DFT results

| compound | space group | case | functional | remark | calculated lowest direct bandgap [eV] | lab value |
|---|---|---|---|---|---|---|
| berndtite (tin(IV) sulfide) | No. 164 | -1% isotropic strain within the (0001) plane | PBE+D3(BJ) | - | 1.870 | unstrained SnS2 (CdI2 type, P-3m1): smallest direct gap 2.88 eV (single crystal, forbidden direct transitions, optical absorption) |
| AlBN2 | No. 160 | +1% strain along the [0001] axis, no transverse cell relaxation | PBE0@PBE | - | 5.982 | - |
| alpha-B | R-3m | - | GGA-PBEsol | - | 1.662 | B (amorphous): smallest direct gap 2.08 eV (298 K, onset of direct absorption, tentative assignment, 0.37 um film, optical absorption) |
| PbTiO3 | P4mm | +1.5% biaxial strain in the (001) plane | GGA-PBE | doubtful: it relaxed to a cell whose proportions differ from the given one's by over 8% | 2.881 | - |
| frankdicksonite (barium fluoride) | - | +2.4% strain along the [001] axis, no transverse cell relaxation | B3LYP | - | 9.054 | unstrained BaF2 (fluorite, Fm-3m): smallest direct gap 11.0 eV (single crystal, Γ15-Γ1 interband transition, above exciton peak, reflection spectra) |
| c-boron arsenide | - | pressurized to 2.5 GPa | revPBE | - | 3.352 | BAs (zinc blende, F-43m) at ambient pressure: smallest direct gap 4.12 eV (300 K, spectroscopic ellipsometry) |
| Al2InN3 | No. 156 | -3% isotropic strain within the (0001) plane | PBE+rVV10L | - | 0.969 | - |
| rhombohedral germanium monotelluride | - | - | SCAN | - | 0.487 | - |
| dipotassium sodium hexafluoroaluminate (K2NaAlF6) | No. 225 | - | LDA | - | 6.809 | - |
| rhombohedral perovskite potassium niobium oxide | - | pressurized to 4 GPa | r2SCAN+rVV10 | - | 3.324 | - |
| 3C-SiC | F-43m | at 10 GPa | HSE06@PBE | - | 5.829 | SiC (3C, F-43m) at ambient pressure: smallest direct gap 6.0 eV (298 K) |
| cubic cadmium(II) fluoride | - | pressurized to 12 GPa | PBE0@PBE | - | 6.587 | CdF2 (Fm-3m) at ambient pressure: smallest direct gap 8.4 eV |
| wurtzite zinc sulphide | No. 186 | +3% isotropic strain within the (0001) plane | HSE06 | - | 3.324 | unstrained ZnS (2H, P63mc): band gap 3.91 eV (2 K, gap at Gamma) |
| magnesium cyanamide (MgCN2) | No. 166 | - | GW (G₀W₀@PBEsol) | - | 6.594 | - |
| zinc-blende SiGe | - | -0.8% isotropic strain within the (001) plane | GW (G₀W₀@PBE) | - | 2.545 | - |
| Zr2N2S | No. 164 | +2% isotropic strain within the (0001) plane | GGA-PBEsol | - | 1.457 | - |
| Cd2SSe | No. 187 | - | GGA-PBEsol | doubtful: the gap is so narrow that the bands may be crossed or inverted | 0.084 | - |
| zinc-blende ZnO | - | pressurized to 6 GPa | PBE0@PBE | - | 3.272 | ZnO (zinc blende, F-43m) at ambient pressure: band gap 3.27 eV |
| zinc-blende CdTe | F-43m | at 4 GPa | GGA-PBE | - | 0.833 | CdTe (F-43m): band gap 1.4 eV (p-type electrode) |
| c-boron nitride | - | +1% equibiaxial strain in (111), other strain components zero | HSE06@PBE | - | 10.41 | BN (hexagonal (h-BN), P63/mmc): smallest direct gap 6.45 eV (film, doped, 300 K, photocurrent excitation spectroscopy) |
| AlInN2 | No. 166 | with the lattice vectors of ScAlN2 | GGA-PBEsol | - | 2.649 | Al0.5In0.5N (alloy, wurtzite, P63mc): optical gap 2.56 eV (film, sputtered on sapphire, degenerate n-type 10^20-10^21 cm-3, Burstein-Moss shifted) |
| HInO2 | No. 31 | - | HSE06 | - | 3.724 | optical gap 3.7 eV (at an unstated temperature, by diffuse reflectance, on a powder) |
| GaInN2 | No. 115 | +2.4% strain along the [001] axis, no transverse cell relaxation | HSE06@PBE | - | 1.204 | In0.5Ga0.5N (alloy, wurtzite, P63mc): band gap 1.75 eV (film, 295 K, optical absorption) |
| ZrSiC2 | No. 156 | -4.5% equibiaxial strain in (0001), other strain components zero | PBE0 | - | 1.470 | - |